Q: What does r2SCAN meta-GGA give for tetragonal ordered IrIn$_{0.2}$Al$_{0.8}$ (P4/mmm)?
A: The volume is 14.1 A^3/atom.

Task: estimate the r2SCAN meta-GGA result for monoclinic Li$_{2}$Be$_{2}$S$_{3}$ (C2/c).
Answer: volume 14.8 A^3/atom

Task: estimate the r2SCAN meta-GGA result for hexagonal Sn$_{5}$Bi (P6/mmm).
Answer: volume 28.8 A^3/atom

Task: estimate the r2SCAN meta-GGA result for tetragonal YCu$_{2}$Ge$_{2}$ (P4/nmm).
Answer: volume 16.8 A^3/atom

Task: estimate the r2SCAN meta-GGA result for cubic MnPdPtCu (F-43m).
Answer: volume 14.1 A^3/atom

Q: What does r2SCAN meta-GGA give for RbBa2ReN4 (Pmn21)?
A: The volume is 20.5 A^3/atom.

Task: estimate the r²SCAN+rVV10 result for orthorhombic OsF$_{6}$.
Answer: volume 13.2 A^3/atom
In the lab, it shows a volume of 14.16 Å³/atom (diffraction).

Q: What does r²SCAN+rVV10 give for rhombohedral Sn$_{3}$PS$_{4}$Cl$_{3}$ (R3)?
A: The volume is 29.6 A^3/atom.

Task: estimate the r2SCAN meta-GGA result for orthorhombic MgRuAs (Pnma).
Answer: volume 16.1 A^3/atom

Task: estimate the r²SCAN+rVV10 result for monoclinic K$_{2}$PaS$_{3}$ (C2/m).
Answer: volume 27.8 A^3/atom

Task: estimate the r2SCAN meta-GGA result for orthorhombic HfTi$_{2}$P (Cmcm).
Answer: volume 16.6 A^3/atom

Q: What does r2SCAN meta-GGA give for orthorhombic Y$_{6}$Ni$_{2}$Rh (Immm)?
A: The volume is 23.8 A^3/atom.

Task: estimate the r2SCAN meta-GGA result for Yb2Cu4As3 (P-62m).
Answer: volume 16.9 A^3/atom
As measured, it has a volume of 17.08 Å³/atom (diffraction).

Q: What does r²SCAN+rVV10 give for NaLiTl2Te2 (Ibam)?
A: The volume is 30.0 A^3/atom.

Q: What does r²SCAN+rVV10 give for C13H14O3S (P-1)?
A: The volume is 9.3 A^3/atom.

Task: estimate the r2SCAN meta-GGA result for tetragonal chalcocite (Cu$_{2}$S).
Answer: volume 14.6 A^3/atom
In the lab, it shows a volume of 15.02 Å³/atom (diffraction).